FeAs2 (iron diarsenide) [Pnnm, no. 58] | DFT-HSE06 | calculated smallest direct gap 1.766 eV
InGaP2 [Cmmm], at 6 GPa | DFT-HSE06 | calculated smallest direct gap 1.863 eV [expt.: Ga0.5In0.5P (alloy, F-43m) at ambient pressure: band gap 1.9 eV (298 K, direct, random alloy (disordered Ga/In))]
LaAgCdAs2 [P3m1, no. 156] | PBEsol+D3(BJ) | calculated smallest direct gap 0.365 eV
BaPBiO6 [P312, no. 149] | DFT-r2SCAN | calculated smallest direct gap 2.062 eV
MgB2SiO6 [R-3] | DFT-HSE06 | calculated smallest direct gap 8.035 eV
Pb7SnSe8 [P4/mmm] | r2SCAN0 (remark: doubtful: the k-mesh, or the interpolation on it, may be too coarse) | calculated smallest direct gap 1.157 eV
KH (potassium hydride) [R3m, no. 160] | MS1 | calculated smallest direct gap 4.207 eV
CdZn4S3Te2 [Imm2, no. 44] | DFT-HSE06 | calculated smallest direct gap 1.701 eV
Al2Se5 [C2/m, no. 12], -1% [010] uniaxial strain | DD-r2SCANH | calculated smallest direct gap 2.564 eV
wurtzite ZnS [P63mc] | DFT-HSE06 | calculated smallest direct gap 3.350 eV [expt.: band gap 3.87 eV]
BP (boron monophosphide) [P-6m2, no. 187], -1% [1-100] uniaxial strain | HISS | calculated smallest direct gap 1.457 eV [expt.: BP (F-43m): smallest direct gap 4.25 eV (film, photo- and electroreflectance)]
InAl3N4 [Pm, no. 6], ε_biax = +2% in the (010) plane, all other strains zero | DFT-HSE06 | calculated smallest direct gap 3.040 eV
hexagonal lanthanum(III) oxide [P-3m1, no. 164] | GW (G0W0 from r2SCAN) | calculated smallest direct gap 5.843 eV [expt.: La2O3 (C-form, Ia-3): optical gap 5.6 eV (film, onset of strong absorption, UV absorption edge)]
Bi3O4Cl [P4/mmm, no. 123], keeping the Bi3O4Br lattice | DFT-HSE06 | calculated smallest direct gap 2.641 eV
In2Al3P4As [R3m, no. 160] | DFT-HSE06 | calculated smallest direct gap 1.787 eV | reciprocal of the direction-averaged inverse hole effective mass 0.289 mₑ
PbZnSeTe [Cc] | DFT-HSE06 (remark: doubtful: this method may have relaxed the cell to another structure than the given one) | calculated smallest direct gap 1.933 eV | reciprocal of the direction-averaged inverse hole effective mass 0.489 mₑ
SiGe [Pmma, no. 51], under 3 GPa pressure | N12-SX | calculated smallest direct gap 1.248 eV
B2NP [I-42d, no. 122], +2% [100] uniaxial strain | M06-SX | calculated smallest direct gap 3.188 eV
InAlPAs [R3m, no. 160], under 1 GPa pressure | GLLB-SC | calculated smallest direct gap 2.367 eV
PtO2 [P63mc], +2% biaxial strain in the (0001) plane | r2SCAN+rVV10 | calculated smallest direct gap 2.130 eV
Be3ZnSe4 [P-43m, no. 215], under 10 GPa pressure | GLLB-SC | calculated smallest direct gap 4.009 eV
AlBr2I [P-1, no. 2], under 6 GPa pressure | r2SCAN+D3(BJ) | calculated smallest direct gap 3.265 eV
Ba2Cu2STeSe [Cm, no. 8] | DFT-r2SCAN | calculated smallest direct gap 1.239 eV
cubic double perovskite strontium aluminum niobate, (001) biaxial strain, ε = +2% | TASK | calculated smallest direct gap 3.796 eV